LiInS2 (space group #166) was studied in v2-sregTM (remark: doubtful), where its m_h* (harmonic average over directions) equals 0.737 m_e.
Within HSE06, ScInAlN3 (space group P3m1) (-2.25% uniaxial strain along [1-100], other dimensions held) is found to have a theoretical minimum direct band gap of 3.366 eV.
Within r²SCAN, Au2AgAl (space group P4/mmm) is found to have a theoretical bandgap energy of 0.00 eV.
ZrAgInAl (space group #47) was studied in GGA-PBEsol, where its V/N equals 18.8 A^3/atom.
ScGa3Al2N6 (space group #115) was studied in GGA-PBEsol, where its electron effective mass equals 0.28 m_e.
Within MACE-MPA-0 (machine-learned potential), TiNbC2 (space group #25) is found to have a softest optical mode frequency at q = 0 (negative if unstable) of 77.60 cm^-1.
ZrRhNiCu (space group #47) (+4.5% [001] uniaxial strain) was studied in PET-OMAD-S (machine-learned potential), where its softest optical mode frequency at q = 0 (negative if unstable) equals 130.5 cm^-1.
Within GGA-PBEsol, Sr3Ca3Pt3AgAu2 (space group #5) is found to have a K_0 of 53 GPa.
Er2BiTe (space group #166) was studied in GGA-PBEsol, where its average Fermi velocity equals 0.316 10⁵ m/s, its spin polarization near E_F equals -97.25 % and its max. atomic spin moment m_s equals 2.475 Bohr magnetons.
AlAs (+1.5% shear, axes [001] and [110]) was studied in PET-MAD-S 1.6 (machine-learned potential), where its strain-induced change in total energy equals 0.817 meV atom⁻¹ and its stress in shear equals 0.774 GPa.
Within BEEF-vdW, Ag2ZnSnS4 (space group I-42m) (+0.5% biaxial strain in the (001) plane) (remark: without LO-TO splitting) is found to have a highest Γ-point phonon frequency of 311 cm^-1.
Experiment gives unstrained AlB2 (hexagonal AlB2-type, P6/mmm) a highest zone-centre phonon of 980 cm⁻¹ (Raman scattering). Within GGA-PBEsol, AlB2 (space group #191) (-0.5% [0001] uniaxial strain) (remark: without LO-TO splitting) is found to have a highest Γ-point phonon frequency of 989 cm^-1.
RbCdIrBrCl5 (space group P1) was studied in HSE06, where its ω_max(Γ) of the simulation cell equals 322.5 cm^-1 and its ΔE_mix vs. P312 RbCdIrCl6 and P312 RbCdIrBr6 equals -0.002 meV atom⁻¹.
Ca3Mg2Cu2As4 (space group #164) (in the Sr3Mg2Cu2As4 lattice) was studied in HISS, where its theoretical bandgap energy equals 1.23 eV.
Within r2SCAN+D3(BJ)-ATM, SrNb2O6 (space group C2/m) is found to have an ω_max(Γ) of the simulation cell of 860.5 cm^-1.
HfNiPtPd (space group #47) was studied in SevenNet-l3i5 (machine-learned potential), where its formation enthalpy equals -0.83 eV per atom.